Q: What does r2SCAN meta-GGA give for Zn2SiO5 in Imm2 (for T = 300 K)?
A: The lattice contribution to the thermal conductivity parallel to a is 3.5 W/m-K, the lattice thermal conductivity along [010] is 4.2 W/m-K and the lattice thermal conductivity along the c axis is 4.2 W/m-K.

Task: estimate the r2SCAN+U result for KNaMnO2 in Cccm (for T = 300 K).
Answer: lattice contribution to the thermal conductivity parallel to a 1.3 W/m-K, lattice thermal conductivity along [010] 1.4 W/m-K and lattice thermal conductivity along the c axis 1.9 W/m-K

Task: estimate the r2SCAN meta-GGA result for Ge(TeO3)2 in P21/c (at 300 K).
Answer: lattice contribution to the thermal conductivity parallel to a 11 W/m-K, lattice thermal conductivity along [010] 4.6 W/m-K and lattice thermal conductivity along the c axis 7.3 W/m-K

Task: estimate the r2SCAN+U result for delafossite copper(I) chromite (for T = 300 K).
Answer: phononic part of the thermal conductivity 66 W/m-K, lattice thermal conductivity κl in the absence of isotopic disorder 69 W/m-K, lattice thermal conductivity at a grain size of 100 nm 29 W/m-K, lattice component of thermal diffusivity 23 mm²/s, volumetric specific heat at constant volume 2.83 MJ/(m³ K) and heat-capacity-weighted anharmonic linewidth (% of frequency) 0.87
In the lab, it shows a thermal conductivity of 5.5 W/(m K) (polycrystal, 300 K).